DFT results

At the r²SCAN level, Cu2MgSiSe2S2 (Fmm2) (at 300 K) shows a lattice thermal conductivity (a) of 6.0 W/(m K), a lattice thermal conductivity (b) of 5.8 W/(m K) and a lattice thermal conductivity (c) of 4.8 W/(m K). According to r²SCAN, Cu2InAlS4 (I-4) (at 300 K) has a lattice thermal conductivity (a) of 6.4 W/(m K), a lattice thermal conductivity (b) of 6.4 W/(m K) and a lattice thermal conductivity (c) of 5.9 W/(m K). According to r2SCAN+rVV10, 2H-WS2 (P63/mmc) (at 300 K) has a lattice thermal conductivity (a) of 200 W/(m K), a lattice thermal conductivity (b) of 200 W/(m K) and a lattice thermal conductivity (c) of 1.9 W/(m K). Measurements on it find a thermal conductivity of 124 W/(m K) (in the basal plane, 295 K) and a thermal conductivity of 2.9 W/(m K) (along c, 295 K, frequency-domain thermoreflectance). According to r2SCAN+rVV10, CuGaSnSe4 (No. 82) (at 600 K) has a lattice thermal conductivity of 2.4 W/(m K), an isotopically pure lattice thermal conductivity of 2.5 W/(m K), a lattice thermal conductivity in 100 nm grains of 1.6 W/(m K), a lattice thermal diffusivity of 1.5 mm²/s, an isochoric heat capacity of 1.67 MJ/(m³ K) and a heat capacity weighted anharmonic linewidth percent of frequency of 3.4. At the r2SCAN+rVV10 level, Nb3SeBr7 (P3m1) (at 300 K) shows a lattice thermal conductivity of 4.0 W/(m K), an isotopically pure lattice thermal conductivity of 4.0 W/(m K), a lattice thermal conductivity in 100 nm grains of 2.5 W/(m K), a lattice thermal diffusivity of 2.6 mm²/s, an isochoric heat capacity of 1.52 MJ/(m³ K) and a heat capacity weighted anharmonic linewidth percent of frequency of 0.93. At the r²SCAN level, BiGaTeO6 (No. 149) (at 300 K) shows a lattice thermal conductivity of 5.6 W/(m K), an isotopically pure lattice thermal conductivity of 5.6 W/(m K), a lattice thermal conductivity in 100 nm grains of 4.0 W/(m K), a lattice thermal diffusivity of 2.3 mm²/s, an isochoric heat capacity of 2.44 MJ/(m³ K) and a heat capacity weighted anharmonic linewidth percent of frequency of 1.6. At the r²SCAN level, RbLiO (No. 62) (at 300 K) shows a lattice thermal conductivity of 2.5 W/(m K), an isotopically pure lattice thermal conductivity of 2.6 W/(m K), a lattice thermal conductivity in 100 nm grains of 2.4 W/(m K), a lattice thermal diffusivity of 1.2 mm²/s, an isochoric heat capacity of 2.03 MJ/(m³ K) and a heat capacity weighted anharmonic linewidth percent of frequency of 4.8. According to r²SCAN, Zr2Ni2AlBi (I-42d) (at 300 K) has a lattice thermal conductivity of 8.8 W/(m K), an isotopically pure lattice thermal conductivity of 8.9 W/(m K), a lattice thermal conductivity in 100 nm grains of 4.9 W/(m K), a lattice thermal diffusivity of 4.3 mm²/s, an isochoric heat capacity of 2.04 MJ/(m³ K) and a heat capacity weighted anharmonic linewidth percent of frequency of 0.62. At the r²SCAN level, Ca2(Se2O5)(SeO3) (No. 2) (at 600 K) shows a lattice thermal conductivity of 0.94 W/(m K), an isotopically pure lattice thermal conductivity of 0.94 W/(m K), a lattice thermal conductivity in 100 nm grains of 0.89 W/(m K), a lattice thermal diffusivity of 0.37 mm²/s, an isochoric heat capacity of 2.54 MJ/(m³ K) and a heat capacity weighted anharmonic linewidth percent of frequency of 7.7. According to r2SCAN+rVV10, Ag2CdSiTe3Se (No. 8) (at 300 K) has a lattice thermal conductivity of 0.55 W/(m K), an isotopically pure lattice thermal conductivity of 0.56 W/(m K), a lattice thermal conductivity in 100 nm grains of 0.44 W/(m K), a lattice thermal diffusivity of 0.41 mm²/s, an isochoric heat capacity of 1.34 MJ/(m³ K) and a heat capacity weighted anharmonic linewidth percent of frequency of 7.0.